Calculated properties

Crystal, Symmetry, System, expt., Theory, Remark, Result
Pd-Co-Ni compound PdCoNi6, "P4/mmm, no. 123", -, -, MACE-MPA-0 (machine-learned potential), -, elastic constant C44 127.1 GPa; Poisson's ratio (Hill average) 0.301; longitudinal speed of sound in a polycrystal 5.995 km/s; transverse speed of sound in a polycrystal 3.200 km/s; elastic Debye temperature 470.6 K
SrPbNd4O8 (strontium lead neodymium oxide), "Amm2, no. 38", +1.5% biaxial strain in the (010) plane, -, DFT-PBE, -, lattice constant a 11.62 Å; lattice constant b 3.499 Å; lattice constant c 11.82 Å; density 6.909 g/cm³; mean distance to the nearest neighbour 2.369 Å; shortest distance from Pb to its first shell of neighbours 2.382 Å
Ba3TaTi2O9 (barium tantalum titanium oxide), "Cmmm, no. 65", +0.5% uniaxial strain along [001], -, SevenNet-l3i5 (machine-learned potential), -, "energy relative to the unstrained cell 0.214 meV/atom; uniaxial stress, positive in tension 1.014 GPa"
LiAuSb (lithium gold antimonide), "P4/nmm, no. 129", -, -, BLYP, -, density of states within about 0.2 eV of the Fermi level 0.599 states/eV per atom
TiIrGe2 (titanium iridium germanide), "Pmn21, no. 31", on the lattice of TiNiGe2, -, DFT-PBEsol, -, calculated band gap 0.00 eV
cubic CsPbCl3, "Pm-3m, no. 221", -, "shear modulus 5.67 GPa (cubic perovskite, 323 K, Hill average of single-crystal constants, pulse ultrasonic elastic constants), C44 5.04 GPa (by ultrasound)", DFT-PBEsol, -, shear modulus (Hill average) 10.02 GPa; Young's modulus (Hill average) 26.56 GPa; elastic constant C11 59.54 GPa; elastic constant C12 8.11 GPa; elastic constant C44 4.68 GPa
Mo-Ag compound MoAg, "Cmmm, no. 65", "+2% biaxial strain in the (100) plane, other dimensions held", -, MACE-MPA-0 (machine-learned potential), without LO-TO splitting, highest zone-center phonon frequency 151 cm-1
2H-SiGe, -, -1.5% uniaxial strain along [11-20], -, DFT-PBE, -, "energy relative to the unstrained cell 2.377 meV/atom; uniaxial stress, positive in tension -2.276 GPa"
Sr2ZrNbO6 (strontium zirconium niobium oxide), "I4/m, no. 87", -, -, MACE-MPA-0 (machine-learned potential), -, volume 14.0 Å³/atom
Bi2TeSe, "P3m1, no. 156", "+2% biaxial strain in the (0001) plane, other dimensions held", -, PET-OMat-S+D3(BJ) (machine-learned potential), -, "energy relative to the unstrained cell 7.669 meV/atom; mean in-plane stress, positive in tension 1.835 GPa"
α-LiAlO2, -, +1.2% biaxial strain in the (0001) plane, -, rigid-ion Morse (force field), -, "energy relative to the unstrained cell 3.624 meV/atom; mean in-plane stress, positive in tension 5.967 GPa"
In2AuSb3 (indium gold antimonide), "P-3m1, no. 164", -, -, DFT-r2SCAN, -, density 8.222 g/cm³; mean distance to the nearest neighbour 2.906 Å; lattice constant a 4.255 Å; lattice constant c 10.20 Å; mean distance from the Au site to its 6 nearest neighbours 2.820 Å
In4TeSeS2, Pm, -, -, HSE06@PBE, -, calculated smallest direct gap 1.752 eV
InTaCl8, P2, -, -, HSE03, -, calculated smallest direct gap 3.583 eV
WZ GaAs, -, -, "GaAs (F-43m): Poisson's ratio 0.25, Knoop hardness 750 kgf/mm², or 7.35 GPa (300 K), longitudinal speed of sound 5.15 km/s (acoustic velocity for backward Brillouin scattering), transverse speed of sound 3.35 km/s (300 K), Debye temperature 344 K (0 K)", GFN1-xTB (tight binding), -, elastic constant C44 23.07 GPa; Poisson's ratio (Hill average) 0.273; Vickers hardness (empirical estimate) 4.415 GPa; longitudinal speed of sound in a polycrystal 4.331 km/s; transverse speed of sound in a polycrystal 2.421 km/s; elastic Debye temperature 277.9 K
RbNaBeF4 (rubidium sodium beryllium fluoride), "P63, no. 173", -, -, SevenNet-0 (machine-learned potential), without LO-TO splitting, highest zone-center phonon frequency 823 cm-1
CsBiF4 (cesium bismuth fluoride), "R-3m, no. 166", at 1.5 GPa, -, rev-vdW-DF2, -, hole mass (harmonic mean over directions) 1.919 m_e
LiCaAlF6 (lithium calcium aluminum fluoride), "P-31c, no. 163", -1.5% biaxial strain in the (0001) plane, -, PET-OMat-S (machine-learned potential), -, "energy relative to the unstrained cell 1.838 meV/atom; mean in-plane stress, positive in tension -1.662 GPa"
Hf2ZrTiO8, Cm, at 2 GPa, -, DFT-r2SCAN, -, mean electron effective mass 1.14 m_e
CdCl2 (cadmium chloride), "R-3m, no. 166", +4.5% shear strain between [1-100] and [0001], -, optB88-vdW, without LO-TO splitting, highest zone-center phonon frequency 226 cm-1
Pd-Ag-Cu-Sn compound Pd3AgCu2Sn2, "Pm, no. 6", +0.8% biaxial strain in the (001) plane, -, WC, -, volume 15.8 Å³/atom
Zr3Si3N8, P-6, -, -, DFT-r2SCAN, -, volume 13.6 Å³/atom
Ca6Sb3Br2Cl, "P31m, no. 157", -, -, PBE0@PBE, -, calculated band gap 2.69 eV
Cu-In-Bi compound Cu4InBi, "P-6m2, no. 187", -, -, DFT-PBEsol, -, volume 16.2 Å³/atom